Simulation summary

Calculations on RhPtAl2 (P4/mmm) with DFT-PBE yield a lowest optical phonon at the zone centre (negative if imaginary) of 96.78 cm⁻¹.

In the lab, unstrained BaTiO3 (phase not stated) shows an electron mass of 10 m_e (smallest effective mass, slightly oxygen-deficient). Calculations on orthorhombic BTO (+3% [010] uniaxial strain) with DFT-PBEsol yield a mean electron effective mass of 0.79 electron masses.

With DFT-PBEsol, we obtain for Zr4TaNbMo2N8 (Fmm2) a lattice constant a of 6.045 Å, a lattice constant b of 10.99 Å, a lattice constant c of 10.47 Å, a density of 9.003 g/cm³, a mean distance to the nearest neighbour of 2.194 Å and a shortest distance from Nb to its first shell of neighbours of 2.191 Å.

With r2SCAN+rVV10, we obtain for scandia (R3m) an energy relative to the Pna21 structure of 52.34 meV/atom.

Calculations on CdHgZnTe3 (P3m1) ((0001) biaxial strain, ε = -3.6%) with DFT-PBEsol yield a strain normal to the (0001) plane of 2.897 %.

Experiment gives MgTiO3 (R-3) a band gap of 3.7 eV (298 K). Calculations on MgTiO3 (P4mm) with hybrid DFT (HSE06) yield a calculated band gap of 4.70 eV.

Measurements on unstrained InAs (F-43m) find a volume of 27.79 Å³/atom (diffraction). With PET-OMat-S+D3(BJ) (machine-learned potential), we obtain for 2H-indium arsenide ((0001) biaxial strain, ε = -3%) a volume of 27.4 Å³ per atom.

Calculations on ScLuO3 (P-3m1) with SevenNet-0 (machine-learned potential) yield a lowest optical phonon at the zone centre (negative if imaginary) of 67.03 cm⁻¹.

With MS2, we obtain for YScBN3 (C2/m) a hole mass (harmonic mean over directions) of 1.226 m_e.

With PBE+D3(BJ), we obtain for BiSbS3 (Cm) a formation energy of -0.37 eV per atom.

Calculations on rocksalt titanium nitride (-1% [001] uniaxial strain) with SevenNet-l3i5 (machine-learned potential) yield a lowest optical phonon at the zone centre (negative if imaginary) of 480.6 cm⁻¹.

With DFT (LDA), we obtain for ilmenite-type manganese metastannate (-0.75% [1-100] uniaxial strain) a net magnetic moment of 0.00 μB per atom.

Calculations on TiTaGe2Si2 (C2) with DFT (r2SCAN) yield a volume of 15.1 Å³ per atom.

With r2SCAN+SOC, we obtain for In4N2PSb (Cm) (+2% biaxial strain in the (001) plane) a density of states within about 0.2 eV of the Fermi level of 0.197 states/eV per atom.

With PET-OMat-S (machine-learned potential), we obtain for Mg6SnAs (Amm2) a shear modulus (Hill average) of 11.35 GPa, a Young's modulus (Hill average) of 30.92 GPa, a Poisson's ratio (Hill average) of 0.362, a longitudinal speed of sound in a polycrystal of 4.093 km/s, a transverse speed of sound in a polycrystal of 1.904 km/s and an elastic Debye temperature of 226.1 K.

With HSE06@PBE, we obtain for NaLi2F3 (Immm) (at p = 4.5 GPa) a calculated smallest direct gap of 10.27 eV.